First-principles data

PET-MAD-S 1.6 (machine-learned potential) gives NbP (niobium monophosphide) in No. 109 a volume of 16 Å³ per atom.
When BaSb2 (P21/m) is measured, the volume is 34.73 Å³/atom (293 K, diffraction). GGA-PBE gives BaSb₂ in No. 12 a volume of 37 Å³ per atom.
When CuS (Cmcm) is measured, the volume is 16.71 Å³/atom (8 K, diffraction). MACE-MPA-0 (machine-learned potential) predicts that CuS (cupric sulfide) in No. 63 has a volume of 17 Å³ per atom.
Experimentally, Na3PS4 (P-421c) has a volume of 21.44 Å³/atom (300 K, diffraction). revTPSS gives tetragonal Na3PS4 in P-421c a volume of 22 Å³ per atom.
In experiments on Nb6C5 (C2/m), the volume is 12.00 Å³/atom (diffraction). GGA-PBEsol gives monoclinic Nb₆C₅ in No. 12 a volume of 12 Å³ per atom.
PET-OMAD-S+D3(BJ) (machine-learned potential) gives InGaAlN₃ in No. 156 a volume of 12 Å³ per atom.
GGA-PBEsol predicts that SnGeSiN₄ in No. 11 has a volume of 13 Å³ per atom.
As measured, TaPO5 (P21/c) has a volume of 14.08 Å³/atom (diffraction). MACE-MPA-0 (machine-learned potential) predicts that TaPO5 in P4/nmm has a volume of 12 Å³ per atom.
Stillinger-Weber (force field) gives Cd3HgSTe2Se in Cm a volume of 30 Å³ per atom.
GGA-PBEsol gives ordered ZnS₀.₅Te₀.₅ in No. 156 a volume of 23 Å³ per atom.
GGA-PBEsol gives ordered Sc₀.₅In₀.₂₅Al₀.₂₅N in No. 47 a volume of 11 Å³ per atom.
MACE-MPA-0 (machine-learned potential) predicts that Th2Al in I4/mcm has a volume of 28 Å³ per atom.